First-principles data

Ti<sub>6</sub>C<sub>2</sub>N [P4<sub>2</sub>/mnm]
functional: r²SCAN
bulk modulus: 202 GPa

BaCu2Ga [R-3m]
functional: r²SCAN
quadrupole coupling size (Cu): 34.2 MHz
highest NQR line (Cu): 17.1 MHz
field gradient Vzz (Ga): 8.15 ×10²¹ V/m²
field gradient's asymmetry (Ga): 0.00
quadrupole coupling size (Ga): 33.7 MHz
highest NQR line (Ga): 16.8 MHz

Ba6PtAu2O [P21/c]
functional: r²SCAN
states at the Fermi level per eV per atom of its element (Ba 5d): 0.63
states at the Fermi level per eV per atom of its element (Pt 5d): 0.068
states at the Fermi level per eV per atom of its element (Au 5d): 0.034
states at the Fermi level per eV per atom of its element (O 2p): 0.060

RuTbSi [Pnma], 99Ru Mössbauer spectrum
functional: r²SCAN
isomer shift against Ru metal (Ru): -0.24 mm/s
quadrupole coupling (Ru): 0.59 mm/s
field gradient Vzz (Ru): 7.62 ×10²¹ V/m²
field gradient's asymmetry (Ru): 0.12

Sn<sub>4</sub>RuBa [I4/mcm]
functional: r²SCAN
mean interband ε2 from 800 to 2500 nm: 25

TcRbO<sub>2</sub>F<sub>4</sub> [P-42<sub>1</sub>m]
functional: r2SCAN+rVV10 shifted to the HSE06 gap
refractive index at long wavelengths: 1.67
electronic permittivity: 2.80
refractive index at 589 nm: 1.71
birefringence at long wavelengths: 0.019
birefringence at 589 nm: 0.023
Abbe number: 23

Sn<sub>2</sub>Ba<sub>4</sub>F [I4/mmm]
functional: r²SCAN
volume: 39 Å³ per atom

ThCs<sub>2</sub>BrCl<sub>5</sub> [I4mm]
functional: r2SCAN+rVV10
electrons per atom (filled shells, Cs 5p): 6.0
band centre from the valence band top (filled shells, Cs 5p): -6.18 eV
electrons per atom (filled shells, Th 6d): 2.1
electrons per atom (filled shells, Th 5f): 0.7
band centre from the valence band top (filled shells, Th 5f): -0.86 eV
electrons per atom (filled shells, Br 4p): 5.5

Th5AsS4 [Immm]
functional: r²SCAN
absorption of a small sphere in water (400 to 700 nm): 41 μm²/μm³
absorption of a small sphere in water (700 to 1350 nm): 3.6 μm²/μm³

CuIr<sub>2</sub>Mg<sub>8</sub> [C2/m]
functional: r²SCAN
reflectance (450 nm): 61 %
reflectance (550 nm): 59 %
reflectance (633 nm): 60 %
reflectance (650 nm): 62 %

In<sub>2</sub>SrBa<sub>2</sub>Sb<sub>4</sub> [C2/m]
functional: r2SCAN+rVV10
mean Bader basin volume (Ba): 30.5 Å³
mean Bader basin volume (Sr): 20.6 Å³
mean Bader basin volume (In): 26.1 Å³
mean Bader basin volume (Sb): 45.6 Å³

PtY<sub>2</sub>Te [R-3m]
functional: r2SCAN+rVV10
permittivity at 633 nm (ε1): -0.08
permittivity at 633 nm (ε2): 4.6

CrIn<sub>2</sub>TlCl<sub>6</sub> [P2<sub>1</sub>/c]
functional: r2SCAN+U+rVV10
net moment: 0.3 μB per atom

CoNiP [Pnma]
functional: r²SCAN
mean interband ε2 from 800 to 2500 nm: 33

Pb<sub>2</sub>Rh [I4/mcm]
functional: r²SCAN
volume: 22 Å³ per atom
measured: volume = 21.64 Å³/atom (diffraction)

Y2Ag2Zn15 [R-3m]
functional: r²SCAN
energy of formation: -0.3 eV per atom

Pd<sub>2</sub>SrO<sub>4</sub> [I4<sub>1</sub>/a]
functional: r²SCAN
elastic constant (C16): 18.5 GPa

AlGa<sub>2</sub>Sb<sub>3</sub> [I-4m2]
functional: r2SCAN+rVV10
mean Bader charge (Ga): 0.38 e
mean Bader charge (Al): 1.81 e
mean Bader charge (Sb): -0.86 e

RuZnLa<sub>2</sub>O<sub>6</sub> [R-3]
functional: r²SCAN
mean electron mass: 2.40 electron masses

NiMoWP<sub>3</sub> [C2/m]
functional: r²SCAN
volume: 14 Å³ per atom

Cu<sub>4</sub>Sc<sub>3</sub>Si<sub>4</sub> [Immm]
functional: r²SCAN
mean Bader basin volume (Sc): 10.9 Å³
mean Bader basin volume (Cu): 13.9 Å³
mean Bader basin volume (Si): 18.9 Å³

Pd<sub>6</sub>AcRbO<sub>8</sub> [Pm-3]
functional: r²SCAN
states at the Fermi level per eV per atom of its element (Ac 6d): 0.005
states at the Fermi level per eV per atom of its element (Ac 5f): 0.015
states at the Fermi level per eV per atom of its element (Pd 4d): 0.32
states at the Fermi level per eV per atom of its element (O 2p): 0.062

DyPt2Si2 [P4/nmm]
functional: r²SCAN
interband ε2 (0.5 eV): 42
interband ε2 (0.75 eV): 22
interband ε2 (1 eV): 18
interband ε2 (1.25 eV): 19
interband ε2 (1.5 eV): 17
interband ε2 (2 eV): 10

Rh<sub>2</sub>CeAs<sub>2</sub> [P4/nmm]
functional: r²SCAN
mean Bader basin volume (Ce): 20.0 Å³
mean Bader basin volume (Rh): 18.1 Å³
mean Bader basin volume (As): 17.5 Å³